Simulation summary

formula	space group	case	method	remark	result	experiment
Li2WO4	R-3	-	r2SCAN+D4	-	volume per atom 14 Å3/atom	volume 13.61 Å³/atom (diffraction)
alpha-TeO<sub>2</sub>	#92	using the r²SCAN-relaxed structure	QSGW with the vertex	-	calculated direct band gap 5.23 eV	smallest direct gap 3.79 eV (alpha-TeO2 (paratellurite), powder, diffuse reflectance spectroscopy)
orthorhombic FeHoO<sub>3</sub>	-	-	HSEsol	-	cell length a 5.531 angstrom; lattice parameter b 7.515 angstrom; unit cell dimension c 5.201 angstrom	a = 5.591, b = 7.602, c = 5.278 Å (diffraction, on the paper's own axes)
WTe<sub>2</sub>	#31	-	HSE06+D3	-	local spin moment on W 0.00 Bohr magnetons	-
L12 PtFe<sub>3</sub>	-	-	DFT-PBE	-	local spin moment on Fe 2.75 Bohr magnetons	ordered moment 2.7 μB (Cu3Au type, for Fe, 4.2 K, atomically ordered)
Pb<sub>2</sub>KCl<sub>5</sub>	#14	-	DFT-PBE	it relaxed far from the starting structure	volume per atom 29 Å3/atom	volume 27.44 Å³/atom (diffraction)
monoclinic WMgO<sub>4</sub>	-	-	PBE, under hydrostatic pressure	-	bulk modulus K 131 GPa	bulk modulus 144 GPa (single crystal, high-pressure single-crystal diffraction of Macavei and Schulz)
Ba5Ta4O15	P-3m1	-	r2SCAN+D3	-	total (electronic + ionic) dielectric constant 36	static permittivity 28 (powder, microwave resonator)
YAG (Al<sub>5</sub>Y<sub>3</sub>O<sub>12</sub>)	#230	-	r2SCAN0	-	highest phonon frequency as q → 0 including the nonanalytic term 892 1/cm	-
V6O13	C2/m	-	B3LYP	-	second-order elastic constant C<sub>33</sub> 191 GPa; second-order elastic constant C<sub>44</sub> 62.8 GPa; second-order elastic constant C<sub>66</sub> 55.5 GPa	-
NdB6	Pm-3m	-	AM05	-	G<sub>iso</sub> 109 GPa; Young's modulus (isotropic average) 273 GPa; ν<sub>iso</sub> 0.248; second-order elastic constant C<sub>11</sub> 480 GPa; second-order elastic constant C<sub>12</sub> 30.4 GPa; second-order elastic constant C<sub>13</sub> 30.4 GPa	C11 469 GPa (single crystal, 200 K, ultrasonic), C12 73 GPa (single crystal, 200 K, ultrasonic)
monoclinic Ga<sub>2</sub>S<sub>3</sub>	#9	-	r2SCAN+D4	-	ΔE<sub>f</sub> -0.8 eV/atom	formation enthalpy -122.8 kcal/mol (298 K)